Computed values

| Crystal | Space group | Theory | Remark | Result | experimental value |
|---|---|---|---|---|---|
| C1 N3 Nb2 W2 | Amm2, no. 38 | DFT-PBEsol | - | θD^el 683.3 K | - |
| w-BN | P63mc | r²SCAN+rVV10 | without LO-TO splitting | highest Γ-point phonon frequency 1146 cm⁻¹ | BN (hexagonal, P63/mmc): highest zone-centre phonon 1370 cm⁻¹ (Lorentz oscillator parameters from literature infrared data) |